Simulation summary

[HSEsol] SnGe3Si12 (R3m), +1.5% biaxial strain in the (0001) plane: calculated band gap E_g = 0.6 eV
[AM05] YAlBN3 (P3m1): calculated band gap E_g = 1.6 eV
[GLLB-SC] rhombohedral ordered CdSe0.5Te0.5 (R3m, no. 160): calculated band gap E_g = 0.8 eV
[HSE06] Y2CdP2Br2 (R3m), +0.75% biaxial strain in the (0001) plane: calculated band gap E_g = 1.2 eV
[rev-vdW-DF2] rhombohedral Sc2 Se1 Te2 (R-3m, no. 166): calculated band gap E_g = 0.0 eV
[rSCAN] rhombohedral Bi1 Na1 O3 (R3c, no. 161): calculated band gap E_g = 0.9 eV; vs experimental value: Bi1 Na1 O3 (R-3): band gap 2.53 eV
[HSE06@PBE] MgZnO2 (P3m1), +2% biaxial strain in the (0001) plane: calculated band gap E_g = 3.6 eV; vs experimental value: MgZnO2 (alloy, P63mc): band gap 4.5 eV (film)
[HSE06@PBE] elpasolite K2NaAlF6, +0.75% (111) biaxial strain: calculated band gap E_g = 9.0 eV
[PBE] CaH2 (Fm-3m) (remark: doubtful: the gap is so narrow that the bands may be crossed or inverted): calculated band gap E_g = 0.1 eV
[PBE0@PBE] rhombohedral Hf1 O3 Zn1 (R3c, no. 161): calculated band gap E_g = 6.2 eV
[HSE03] monoclinic Al7 As5 P1 Sb1 (Cm, no. 8), lattice fixed to that of Ga7PAs5Sb: calculated band gap E_g = 0.8 eV
[HSE06] beta-quartz SiO2, +1.5% axial strain in the [1-100] direction: calculated band gap E_g = 7.3 eV; vs experimental value: unstrained SiO2 (hexagonal, P3121): band gap 8.9 eV (direct)
[HSE06@PBE] trigonal S1 Se1 W1 (P3m1, no. 156): calculated band gap E_g = 1.1 eV; vs experimental value: S1 Se1 W1 (P3m1): optical gap 1.84 eV (film, 1 layer, photoluminescence band centre)
[PBEsol+SOC] GeSi3 (Pmn21), +3% biaxial strain in the (010) plane, other dimensions held: calculated band gap E_g = 0.3 eV
[HSE06] hexagonal Al1 B5 N6 (P-6m2, no. 187): calculated band gap E_g = 4.9 eV
[r²SCANh] monoclinic As1 Ca2 Cl3 P2 Si2 (Cm, no. 8), lattice fixed to that of Ca2Si2AsP2Br3 (remark: doubtful: the step to a band edge, which was taken from another method's bands, may not hold here): calculated band gap E_g = 0.8 eV
[r²SCAN] orthorhombic Li2 Mg1 P1 (Pnma, no. 62): calculated band gap E_g = 0.0 eV
[RPBE] tetragonal Nb1 O8 Sc1 Si2 (I-4m2, no. 119), +1.2% (001) biaxial strain: calculated band gap E_g = 2.7 eV
[PBE] tetragonal ordered Hg0.5Zn0.5Te (P-4m2, no. 115), -2.25% axial strain in the [110] direction: calculated band gap E_g = 0.0 eV
[r²SCAN] tetragonal I1 O2 P1 Th2 (P4mm, no. 99): calculated band gap E_g = 0.9 eV
[r²SCANh] trigonal ordered MoS0.75Se0.75Te0.5 (P3m1, no. 156): calculated band gap E_g = 0.8 eV
[rVV10+U] Hf3ZrO8 (I-42m), on the lattice of Hf3TiO8: calculated band gap E_g = 4.4 eV
[HSE06] TlAlH4 (I4/mcm), +3% biaxial strain in the (001) plane: calculated band gap E_g = 0.9 eV
[GW (G0W0@LDA)] tetragonal PbTiO3, +2% (110) biaxial strain: calculated band gap E_g = 3.2 eV